rutile TaO₂ [No. 136], +1% biaxial strain in the (001) plane, other dimensions held | LDA | DOS within ~0.2 eV of E_F 0.382 states/eV per atom
WReS4 [P-6m2] | LDA (VWN) | magnetic moment per atom 0.00 μ_B/atom
InGa2Al3N6 [Cm], +1.5% uniaxial strain along [100] | GW (G0W0 from PBEsol) | computed E_g^dir 3.563 eV
N6 Nb5 Ta1 [No. 25], +2% uniaxial strain along [100] | MACE-MPA-0 (machine-learned potential) | atomic volume 11.0 Å^3/atom
Cu | rVV10 (remark: doubtful) | G_VRH 49.36 GPa | Young's modulus E in the Hill approximation 132.6 GPa | elastic tensor component C11 174.6 GPa | elastic tensor component C12 123.8 GPa | elastic tensor component C44 76.87 GPa | Poisson's ratio (Voigt–Reuss–Hill average) 0.343 [observed: shear modulus 46 GPa (fcc), Young's modulus 120 GPa (fcc), C11 168.3 GPa (fcc), C12 121.4 GPa (single crystal, 300 K), C44 75.3 GPa (fcc), Poisson's ratio 0.35 (298 K)]
Ir3 Pd1 [No. 221] | PBEsol | DOS within ~0.2 eV of E_F 1.577 states/eV per atom | average Fermi velocity 3.708 10⁵ m/s | G_VRH 160.5 GPa | Young's modulus E in the Hill approximation 415.6 GPa | elastic tensor component C11 502.7 GPa | elastic tensor component C12 254.5 GPa
Cs2 Te3 [No. 36] | MACE-MPA-0 (machine-learned potential) (remark: doubtful: it relaxed to a cell whose proportions differ from the given one's by over 8%) | incompressibility 10 GPa
Co1 Cu4 Ni2 [No. 44] | EAM (force field) (remark: without LO-TO splitting) | maximum zone-center phonon frequency (no LO-TO splitting) 294 cm^-1
O4 S1 Zn1 [No. 216] | LDA (remark: doubtful) | directionally averaged hole effective mass (harmonic mean) 5.745 mₑ
ordered In₀.₂₅Ga₀.₇₅Se [No. 156] | r2SCAN+rVV10 (remark: without LO-TO splitting) | maximum zone-center phonon frequency (no LO-TO splitting) 303 cm^-1
In1 Sb1 Se2 Te1 [No. 160] | r2SCAN+D3(BJ) | computed bandgap energy 0.44 eV
fluorite-type SnO₂ | PBEsol | atomic volume 11.0 Å^3/atom [observed: SnO2 (P42/mnm): volume 11.92 Å³/atom (diffraction)]